Calculated properties

PW91 run on Fe3Si (space group #223) finished: net magnetic moment = 1.50 μB per atom [experiment: Fe3Si (DO3, Fm-3m): saturation moment per atom = 1.2 μB (extrapolated to 0 K)]
EAM (force field) run on FePdPt2 (space group #123) (remark: not the ground state) finished: shear modulus (Hill average) = 73.90 GPa, Young's modulus (Hill average) = 202.5 GPa, elastic constant C11 = 319.7 GPa, elastic constant C12 = 226.3 GPa, elastic constant C13 = 230.0 GPa, elastic constant C33 = 331.0 GPa
optB88-vdW run on WReS4 (space group #187), at 6 GPa finished: volume = 16.8 Å³ per atom
PBEsol run on C54-TiSi2, at 3 GPa finished: lattice constant a = 4.731 Å, lattice constant b = 8.121 Å, lattice constant c = 8.456 Å, density = 4.254 g/cm³, mean distance to the nearest neighbour = 2.509 Å, shortest distance from Si to its first shell of neighbours = 2.503 Å [experiment: TiSi2 (Fddd): a = 4.8, b = 8.268, c = 8.552 Å (diffraction, on the paper's own axes); TiSi2 (Fddd) at ambient pressure: density = 4.07 g/cm³]
PBE+U run on NiZn3Ge2O8 (space group #26) finished: largest spin moment on one atom = 1.800 μB
PET-OMAD-S (machine-learned potential) run on C15 ScAl2 (space group #227), -1.5% uniaxial strain along [111] finished: energy relative to the unstrained cell = 1.833 meV/atom, uniaxial stress, positive in tension = -2.237 GPa
r2SCAN run on CaHfH6 (space group #166) finished: density of states within about 0.2 eV of the Fermi level = 0.053 states/eV per atom
PBE run on ZrSnS2Se2 (space group #5), +1.5% uniaxial strain along [010] finished: longest distance from Se to its first shell of neighbours = 2.567 Å, mean transverse strain = -0.856 %
MACE-MPA-0 (machine-learned potential) run on T′-phase Pr2CuO4, -1% biaxial strain in the (001) plane finished: volume = 14.1 Å³ per atom [experiment: unstrained Pr2CuO4 (I4/mmm): volume = 13.69 Å³/atom (diffraction)]
r2SCAN run on BaSrHf2O6 (space group Fm-3m) finished: mean electron effective mass = 0.48 electron masses
r2SCAN+rVV10+SOC run on PbSb2O6 (space group #162), +1.6% biaxial strain in the (10-10) plane finished: volume = 14.8 Å³ per atom [experiment: unstrained PbSb2O6 (P-31m): volume = 14.49 Å³/atom (diffraction)]
LDA run on Ga4PAsSb2 (space group #82) finished: volume = 24.1 Å³ per atom
TASK run on tetragonal BaTiO3 (space group #99) finished: theoretical smallest direct gap = 3.008 eV [experiment: smallest direct gap = 3.13 eV (tetragonal, single crystal, 298 K, from k^2 extrapolation, optical absorption edge)]
PBE+D4 run on Al3P2As (space group #156), -1.5% uniaxial strain along [1-100] finished: theoretical band gap = 1.44 eV
GFN1-xTB (tight binding) run on hcp Cu, -1.6% biaxial strain in the (0001) plane finished: lowest optical phonon at the zone centre (negative if imaginary) = 61.43 cm⁻¹
PBE run on cubic perovskite SrZrO3, at 7.5 GPa finished: lattice constant a = 4.111 Å, density = 5.421 g/cm³, mean distance to the nearest neighbour = 2.226 Å, shortest distance from O to its first shell of neighbours = 2.056 Å, longest distance from O to its first shell of neighbours = 2.056 Å, change in volume = -4.364 % [experiment: SrZrO3 (cubic perovskite, Pm-3m) at ambient pressure: a = 4.154 Å (high-temperature phase, stable above 1360 K); SrZrO3 (cubic, Pm-3m) at ambient pressure: density = 5.48 g/cm³ (theoretical density)]
PBE+D3 run on Al5C3N (space group #194), +2% uniaxial strain along [0001] finished: mean electron effective mass = 0.35 electron masses
PBE+D3(BJ) run on Rb2S3 (space group #36) finished: hole mass (harmonic mean over directions) = 2.747 m_e
HSE06@PBE run on SnSiGe2O8 (space group #2), +0.5% biaxial strain in the (001) plane finished: theoretical smallest direct gap = 3.698 eV
PET-MAD-S 1.6 (machine-learned potential) run on YLuO3 (space group #156), +2% biaxial strain in the (11-20) plane finished: volume = 13.4 Å³ per atom
BLYP+D3(BJ) run on Ba2MgBr6 (space group #164) finished: mean electron effective mass = 0.47 electron masses
AM05 run on wurtzite GaN finished: elastic Debye temperature = 621.6 K [experiment: Debye temperature = 636 K (wurtzite, 0 K, from elastic constants, derived from measured elastic constants)]
PBE run on Tb4FeGa6Ge6 (space group Im-3m) finished: formation energy = -0.48 eV per atom
PBEsol run on GdLaSi4 (space group #119) finished: net magnetic moment = 1.14 μB per atom
AM05 run on InS (space group #12) finished: theoretical band gap = 0.75 eV [experiment: InS (Pnnm): band gap = 1.9 eV (single crystal, 300 K, optical measurements)]
PBE+D3(BJ) run on demicheleite-(Cl) (BiSCl), +1% uniaxial strain along [010] finished: volume = 25.2 Å³ per atom [experiment: unstrained BiSCl (Pnma): volume = 25.33 Å³/atom (diffraction)]
PBEsol run on HfGeSi4N8 (space group #6) finished: theoretical smallest direct gap = 2.887 eV
PBE run on Mn3Fe3GaBi (space group #187), -3% uniaxial strain along [0001] finished: net magnetic moment = 1.41 μB per atom
r2SCAN run on NiPS3 (space group #12), +0.5% biaxial strain in the (001) plane (remark: doubtful) finished: mean electron effective mass = 1.79 electron masses
PBE run on PbSi2 (space group P3m1), on the lattice of SnSi2 finished: density of states within about 0.2 eV of the Fermi level = 0.102 states/eV per atom, shear modulus (Hill average) = 32.17 GPa, Young's modulus (Hill average) = 83.40 GPa, elastic constant C11 = 112.2 GPa, elastic constant C12 = 47.01 GPa, elastic constant C13 = 41.81 GPa
PBE+D4 run on Ga2Al2N3As (space group #156), +1% uniaxial strain along [11-20] finished: theoretical band gap = 0.00 eV
PBE+D3(BJ) run on GaAlSe3 (space group Pmn21) finished: volume = 25.8 Å³ per atom